First-principles data

- ordered InP0.5As0.5 (space group R3m, rhombohedral), ε_biax = +2% in the (0001) plane: MS1 calculated VBM–CBM gap 0.17 eV
- AsCdGe2MgP3 (space group P1, triclinic): hybrid DFT (HSE06) calculated VBM–CBM gap 1.90 eV
- BaP2Pd2 (space group P4/mmm, tetragonal): HSE03+SOC calculated VBM–CBM gap 0.00 eV
- CaH4KRb (space group I4mm, tetragonal), [001], [100] shear strain component = +1.8%: hybrid DFT (HSE06) calculated VBM–CBM gap 4.46 eV
- chalcopyrite ZnGeAs2 (space group I-42d), +3.6% biaxial strain in the (110) plane, other dimensions held: GW (G0W0@HSE06) calculated VBM–CBM gap 0.71 eV; vs experiment: unstrained ZnGeAs2 (I-42d): band gap 1.15 eV
- AsNb3P3Ta (space group Cm, monoclinic): DFT-PBEsol calculated VBM–CBM gap 0.00 eV
- ZrPtPb (space group F-43m): DFT-PBEsol calculated VBM–CBM gap 0.84 eV
- YSc2In2N5 (space group R-3m), -2.25% biaxial strain in the (0001) plane, other dimensions held: hybrid DFT (HSE06) calculated VBM–CBM gap 2.32 eV
- AlC2W2Zr (space group P63/mmc, hexagonal), at the lattice parameters of ZrTa2AlC2: hybrid DFT (HSE06) calculated VBM–CBM gap 0.00 eV
- TeO3 (tellurium trioxide) (space group R-3c, rhombohedral), ε_biax = -0.8% in the (10-10) plane: hybrid DFT (HSE06) calculated VBM–CBM gap 3.05 eV; vs experiment: unstrained TeO3 (VF3-type rhombohedral (phase I, beta-TeO3), R-3c): band gap 3.25 eV (powder)
- AlMg3Ti4 (space group P4/mmm, tetragonal), at the lattice parameters of Mg3Sc4Al: PBEsol+SOC (remark: doubtful) calculated VBM–CBM gap 0.00 eV
- AlNaSe3SnTe (space group P1, triclinic), under an applied pressure of 4 GPa: hybrid DFT (HSE06) calculated VBM–CBM gap 2.61 eV
- C4Hf2VW (space group Pmmm, orthorhombic): DFT-PBEsol calculated VBM–CBM gap 0.00 eV
- ZnZr3 (space group Pmmm, orthorhombic): hybrid DFT (HSE06) calculated VBM–CBM gap 0.00 eV
- AuClLi2 (space group Fm-3m, cubic): DFT-PBEsol calculated VBM–CBM gap 0.66 eV
- Li4S4SeTe (space group C2/m, monoclinic): SCAN+rVV10 calculated VBM–CBM gap 1.23 eV
- Cl6GaIn2Na (space group R-3, rhombohedral): hybrid DFT (HSE06) calculated VBM–CBM gap 3.35 eV
- MnRu2Sn (space group R-3m, rhombohedral), at the lattice parameters of MnRu2Ga: hybrid DFT (HSE06) calculated VBM–CBM gap 0.00 eV
- I5Rb2STa (space group I4mm, tetragonal), at the lattice parameters of Rb2TaSBr5: WC calculated VBM–CBM gap 0.51 eV
- TiRuTe (space group F-43m): B3LYP calculated VBM–CBM gap 2.08 eV
- Sc2AgZn (space group Cmcm): N12 calculated VBM–CBM gap 0.00 eV
- La3HfSc2Ga6 (space group Cmmm): vdW-DF2 calculated VBM–CBM gap 0.00 eV
- S2SeSn4Te (space group Pm, monoclinic): SCAN calculated VBM–CBM gap 0.57 eV
- L11 PdPt: PBEsol+DMFT calculated VBM–CBM gap 0.00 eV